Computed values

[r²SCAN] NASICON-type Li3In2(PO4)3 (space group R-3, rhombohedral): bulk modulus = 95 GPa
[r²SCAN] CaCu2O4 (space group Pbcm): bulk modulus = 81 GPa
[r²SCAN] Sc3Mg2Zr (space group P4/mmm, tetragonal): bulk modulus = 57 GPa
[r²SCAN] CaHfZrIr2 (space group I-4m2, tetragonal): bulk modulus = 128 GPa
[r²SCAN] ErNiGa4 (space group Cmcm): bulk modulus = 102 GPa
[r²SCAN] SrPt4Zn8 (space group I4/mmm, tetragonal): bulk modulus = 121 GPa
[r²SCAN] MnFe2B4 (space group Immm, orthorhombic): bulk modulus = 233 GPa
[r²SCAN] ordered Sr0.25Ca0.75F2 (space group Pm-3m, cubic): bulk modulus = 85 GPa
[r2SCAN+rVV10] 1T-MnSe2: bulk modulus = 39 GPa [experimental value: MnSe2 (Pa-3): bulk modulus = 56.1 GPa (powder, synchrotron X-ray diffraction in a diamond-anvil cell)]
[r²SCAN] YNiRh2B (space group P4/mmm, tetragonal): bulk modulus = 186 GPa
[r2SCAN+rVV10] Tl2O (space group R-3m): bulk modulus = 29 GPa
[r²SCAN] RuIr3Ga4 (space group Pmmm, orthorhombic): bulk modulus = 243 GPa